DFT results

In3Ga4AlAs8 [Pm]
functional: DFT-LDA
volume: 24.2 Å³/atom

MnNi6In [P4/mmm]
functional: SevenNet-0 (machine-learned potential)
volume: 12.0 Å³/atom

ordered LaSe0.75S1.25 [#1]
functional: r²SCAN
volume: 24.4 Å³/atom

MgPd7Sb2As2 [C2/m]
functional: PET-MAD-S 1.6 (machine-learned potential)
volume: 19.1 Å³/atom

Pd4Al [#198]
functional: PET-MAD-S 1.6 (machine-learned potential)
volume: 14.7 Å³/atom

Au3Al3SeS5 [#8]
functional: r²SCAN
volume: 19.9 Å³/atom

KMnCl3 (potassium manganese chloride) [#127]
functional: BLYP
remark: not the ground state
volume: 26.1 Å³/atom

beta-magnesium silver antimonide
functional: GGA-PBEsol
volume: 21.7 Å³/atom
expt.: MgAgSb (I-4c2): volume 22.27 Å³/atom (diffraction)

HfMo2O8 [Pmn21]
functional: r²SCAN
volume: 17.8 Å³/atom

Zr2FeSi2 [C2/m]
functional: r²SCAN
volume: 16.0 Å³/atom

Hf3NbAl2 [#164]
functional: r²SCAN
volume: 19.1 Å³/atom

HgSb2SeSCl2 [#8]
functional: GGA-PBEsol
volume: 26.9 Å³/atom

Nb2AlMo [#225]
functional: r²SCAN
volume: 16.8 Å³/atom

KNaCdPbS4 [#5]
functional: PET-OMAD-S (machine-learned potential)
volume: 27.4 Å³/atom

HfNb2N [P4/nmm]
functional: PET-MAD-S 1.6 (machine-learned potential)
volume: 15.0 Å³/atom

CaTiO3 (calcium titanate) [#148]
functional: rigid-ion Morse (force field)
volume: 12.4 Å³/atom
expt.: CaTiO3 (Pnma): volume 11.17 Å³/atom (298 K, diffraction)

ordered Hf0.8Zr0.2Co [#123]
functional: r²SCAN
remark: doubtful
volume: 16.0 Å³/atom

ScAlCl6 [#146]
functional: PET-OMat-S+D3(BJ) (machine-learned potential)
volume: 24.0 Å³/atom

CuAuLi8 [#88]
functional: r²SCAN+SOC
volume: 15.9 Å³/atom

Ti8Si2CN3 [#8]
functional: HSE
volume: 12.0 Å³/atom

Pd4CoCu3O8 [#166]
functional: GGA-PBEsol
remark: doubtful
volume: 10.7 Å³/atom

HgSe [Cmc21]
functional: vdW-DF2
volume: 34.2 Å³/atom
expt.: HgSe (F-43m): volume 28.15 Å³/atom (diffraction)

Sr3PbSb2O [#107]
functional: GGA-PBEsol
volume: 28.9 Å³/atom

LaY3N4 [#221]
functional: r²SCAN
volume: 15.8 Å³/atom